DFT results

crystal & symmetry & system & theory & remark & result & expt. \\
\hline
magnesium hafnate & R-3, rhombohedral & (10-11) facet, 4.4 Å thin film & SevenNet-l3i5 (machine-learned potential) & - & specific surface energy 0.76 J/m² & - \\
SnSi5 & P3m1, trigonal & Al_{Si} defect (site 1 of 10), 1/30 substitution & r2SCAN & - & DOS near E_F (about ±0.4 eV) 0.077 states/eV per atom & - \\
Ba3Ga2Si2 & C2/m, monoclinic & Al_{Si} defect, 1/10 substitution & PBEsol & doubtful: it relaxed to a cell whose proportions differ from the given one's by over 8% & ΔE_sub 0.82 eV & - \\
Sc2BiSbSe6 & Cm, monoclinic & - & HSE06+D3(BJ) & doubtful: it includes the strain energy of another functional's geometry & excess enthalpy over a mechanical mixture of R3m ScBiSe3 and R3m ScSbSe3 -1.329 meV/atom & - \\
InGa7Te4S4 & P3m1, trigonal & - & r2SCAN+D3(BJ)-ATM & - & computed ε(lowest unoccupied) − ε(highest occupied) 0.026 eV & - \\
Rh4Zn3Sb & I4/mmm, tetragonal & Si_{Sb} defect, 1/4 substitution & r2SCAN & - & DOS near E_F (about ±0.4 eV) 0.250 states/eV per atom & - \\
TiNbAu & P4/nmm, tetragonal & neutral Au_{Nb} defect, 24-atom supercell, referenced to the pure elements & PET-OMat-S (machine-learned potential) & - & defect formation enthalpy ΔH_f -0.30 eV & - \\
MnCoCdSi & P4mm & (110) surface, 7.8 Å film & PBEsol & - & WF 4.54 eV & - \\
GaAl2P3 & P3m1, trigonal & neutral Vac_{P} defect (next to 4 Al), 24-site supercell & PBEsol+D3 & doubtful: the moment doesn't fit the electron count, so bands are partly filled on this k-mesh & net spin magnetization integrated over the cell 0.777 μB; maximum local spin moment 0.148 μB & - \\
CoCu2Al4 & - & (100) film, film thickness ~12 Å, plane indexed on the ordered lattice, Sn replacing the outermost Al atoms & HSEsol & - & WF 4.25 eV & - \\
Ac3O4I & P4/mmm, tetragonal & neutral O_{i} defect, 32-site supercell & r2SCAN & - & computed widest gap in the density of states around E_F 1.554 eV; computed ε(lowest unoccupied) − ε(highest occupied) 1.554 eV & - \\
monoclinic cesium trichlorostannate & - & (001) facet, 15.3 Å thin film & r2SCAN & - & electron affinity 2.88 eV & CsSnCl3 (Pm-3m): electron affinity 3.47 eV (film, IPES aligned with DFT DOS) \\